DFT results

r²SCAN, against HSE06's band edges run on Ca3O7Ti2 (space group Cmc21, #36), Na-on-Ca substitution finished: defect's donor level, below the conduction-band bottom = 3.10 eV, defect's deepest level, from the nearer band edge = 0.96 eV, defect's acceptor level, above the valence-band top = 0.96 eV
r2SCAN run on O6SnV2 (space group P-31m, #162), neutral O vacancy, O-rich growth conditions finished: defect formation energy = 4.0 eV
r2SCAN run on Ta6V13WS38 (space group P-3), (11-20) surface finished: adsorption energy of whole CH4 in r2SCAN = -0.08 eV
r2SCAN run on Hf2O(AsO4)2 (space group Cmce) finished: volume = 14 Å³/atom
HSE06 run on Si12B4C15 (space group I-43m) finished: calculated least direct gap = 0.89 eV, density = 3.01 g/cm³, energy above competing phases = 74 meV/atom
r²SCAN+rVV10 run on Bi6Ca3Pb3Te16 (space group C2/m, #12) finished: shear modulus = 18 GPa, Young's modulus = 47 GPa
r2SCAN run on Fe5Ga2Al (space group I4/mmm) finished: volume = 13 Å³/atom
r²SCAN+rVV10 run on CsMnSe2 (space group P6222, #180) finished: shear modulus = 9 GPa, Young's modulus = 22 GPa
r2SCAN run on CoGeO5Rh (space group P21/c, #14), treated as non-magnetic finished: shear modulus = 133 GPa, Young's modulus = 336 GPa
r2SCAN run on AlFe2RuSc2 (space group Cmcm, #63) finished: largest atomic moment = 2.56 μB, magnetisation = 0.00 T, size of the spin polarisation at Fermi level = 0.00 %, lead of parallel spins over the best other order = -13 meV per magnetic atom
r²SCAN+U run on As2FeGaO8 (space group I-4, #82) finished: volume = 17 Å³/atom
r²SCAN+rVV10 run on HfHgN2 (space group R-3m, #166) finished: energy of formation = -0.9 eV/atom
r2SCAN run on As2BeSi3 (space group P-4m2, #115), (103) slab (remark: may be polar) finished: surface energy = 1.4 J/m2
r2SCAN run on SrCu2SiO4 (space group I-42m) finished: calculated band gap = 0.5 eV
r²SCAN+rVV10 run on TaSe2 (tantalum(IV) selenide) (space group R-3m, #166) finished: volume = 22 Å³/atom; vs experiment: TaSe2 (P63/mmc): volume = 21.58 Å³/atom (diffraction)
r²SCAN+U run on Sr2FeCrO5 (space group Pmc21) finished: net moment = 0.0 μB/atom